{"compound": "InScNAs", "space_group": "P3m1", "method": "DFT (PBE)", "calculated band gap [eV]": 0.2}
{"compound": "Mg2TiSiO6", "space_group": "R3, No. 146", "method": "hybrid DFT (HSE06)", "calculated band gap [eV]": 5.2}
{"compound": "KCsClI", "space_group": "P4/mmm", "system": "at 2 GPa", "method": "PBEsol+D3", "calculated band gap [eV]": 4.0}
{"compound": "CdHgS2", "space_group": "P-4m2", "system": "-2.25% biaxial strain in the (001) plane", "method": "WC", "remark": "doubtful: the gap is so narrow that the bands may be crossed or inverted", "calculated band gap [eV]": 0.1}
{"compound": "germanium monosulfide", "space_group": "Cmcm, No. 63", "method": "GW (G0W0@PBEsol)", "calculated band gap [eV]": 0.9, "expt.": "GeS (Pnma): band gap 1.77 eV (298 K)"}
{"compound": "GeHfO4", "space_group": "P-3m1, No. 164", "system": "under 2 GPa", "method": "DFT (PBEsol)", "calculated band gap [eV]": 2.7}
{"compound": "TiWO5", "space_group": "I4mm, No. 107", "system": "under 3 GPa", "method": "DFT (r2SCAN)", "calculated band gap [eV]": 1.1}
{"compound": "Ga5AlAs6", "space_group": "R3, No. 146", "method": "DFT (PBEsol)", "calculated band gap [eV]": 0.6}
{"compound": "KScTi2O6", "space_group": "Pmm2, No. 25", "method": "PBE+U", "calculated band gap [eV]": 3.5}
{"compound": "hafnium titanate", "space_group": "Pmmm, No. 47", "method": "PBE0", "calculated band gap [eV]": 4.1, "expt.": "HfTiO4 (orthorhombic, Pbcn): optical gap 3.42 eV (film, annealed, indirect allowed transition, XPS Hf:Ti 0.38:0.62, optical absorption)"}
{"compound": "MgZn5O6", "space_group": "P3m1", "method": "DFT (PBE)", "calculated band gap [eV]": 1.2}
{"compound": "hafnium diselenide", "space_group": "P4_2/nmc, No. 137", "method": "DFT (r2SCAN)", "calculated band gap [eV]": 0.5, "expt.": "HfSe2 (1T): band gap 1.1 eV (indirect)"}
{"compound": "LiPbTiH6", "space_group": "F-43m, No. 216", "system": "(001) in-plane biaxial strain of -2%", "method": "DFT (PBE)", "calculated band gap [eV]": 0.0}
{"compound": "Ba2GeTe3", "space_group": "P-3m1, No. 164", "method": "HSE06@PBE", "calculated band gap [eV]": 1.0}
{"compound": "TiReSi", "space_group": "P-62m, No. 189", "system": "uniaxially strained by +3% along [0001]", "method": "DFT (PBE)", "calculated band gap [eV]": 0.0}
{"compound": "MoCu5", "space_group": "R-3c, No. 167", "method": "DFT (PBEsol)", "calculated band gap [eV]": 0.0}
{"compound": "InVC2", "space_group": "P3m1, No. 156", "system": "uniaxially strained by -1% along [0001]", "method": "DFT (PBEsol)", "calculated band gap [eV]": 0.0}
{"compound": "cubic Laves phase LuAl2", "system": "(001) in-plane biaxial strain of -0.75%", "method": "DFT (PBEsol)", "calculated band gap [eV]": 0.0, "expt.": "unstrained LuAl2 (C15 (Cu2Mg type), Fd-3m): band gap 0 eV (a metal, no gap)"}
{"compound": "Cr2NiO3", "space_group": "P-3m1", "method": "DFT (r2SCAN)", "calculated band gap [eV]": 0.0}
{"compound": "Hg2TiSe4", "space_group": "I-4, No. 82", "method": "RPBE", "calculated band gap [eV]": 0.6}
{"compound": "AuGaSSe", "space_group": "Cm, No. 8", "system": "(001) in-plane biaxial strain of +0.5%", "method": "PBE+D3(BJ)", "calculated band gap [eV]": 0.0}
{"compound": "HfF2I2", "space_group": "Cmmm, No. 65", "system": "under 1.5 GPa", "method": "DFT-LDA", "calculated band gap [eV]": 1.1}
{"compound": "AlTaO4", "space_group": "C2/m", "system": "-0.75% uniaxial strain along [010]", "method": "mBJ", "calculated band gap [eV]": 5.4}
{"compound": "half-Heusler titanium cobalt antimonide", "space_group": "F-43m, No. 216", "system": "(111) in-plane biaxial strain of +1.2%", "method": "DFT (PBE)", "calculated band gap [eV]": 0.9}
{"compound": "Pb2HfTiO6", "space_group": "I4/m, No. 87", "method": "hybrid DFT (HSE06)", "remark": "doubtful: the step to a band edge, which was taken from another method's bands, may not hold here", "calculated band gap [eV]": 3.5}
{"compound": "Ga3AlN4", "space_group": "Cm, No. 8", "system": "(001) in-plane biaxial strain of +1%", "method": "DFT (PBEsol)", "calculated band gap [eV]": 2.1, "expt.": "Ga3AlN4 (alloy, P63mc): band gap 3.95 eV (film, 106 nm, 300 K, spectroscopic ellipsometry)"}
{"compound": "AlB2N3", "space_group": "Cm, No. 8", "system": "(001) in-plane biaxial strain of -1.2%", "method": "rev-vdW-DF2", "calculated band gap [eV]": 3.1}
{"compound": "Mo4SSe7", "space_group": "Cm, No. 8", "method": "rSCAN", "calculated band gap [eV]": 0.8}
{"compound": "HfZrTi2O8", "space_group": "I-4m2", "method": "DFT (PBE)", "calculated band gap [eV]": 3.5}
{"compound": "Ge3Hf3N8", "space_group": "P-6, No. 174", "system": "(0001) in-plane biaxial strain of -2%", "method": "DFT (PBEsol)", "calculated band gap [eV]": 1.4}
{"compound": "K2HgSnI6", "space_group": "P4/mmm, No. 123", "method": "DFT (PBEsol)", "calculated band gap [eV]": 0.0}
{"compound": "SrAl2TiO6", "space_group": "P4/mmm", "method": "GW (G0W0@PBE)", "calculated band gap [eV]": 1.2}